{"compound": "aluminium antimonide", "space_group": "F-43m", "method": "MACE-MPA-0 (machine-learned potential)", "V/N [Å3/atom]": 29.9, "lab value": "volume = 28.86 Å³/atom (diffraction)"}
{"compound": "Zn2SSe", "space_group": "P3m1", "method": "vdW-DF-C09", "Voigt–Reuss–Hill shear modulus [GPa]": 25.80, "E_Hill [GPa]": 69.44, "elastic stiffness constant C11 [GPa]": 103.9, "elastic stiffness constant C12 [GPa]": 59.22, "elastic stiffness constant C13 [GPa]": 53.07}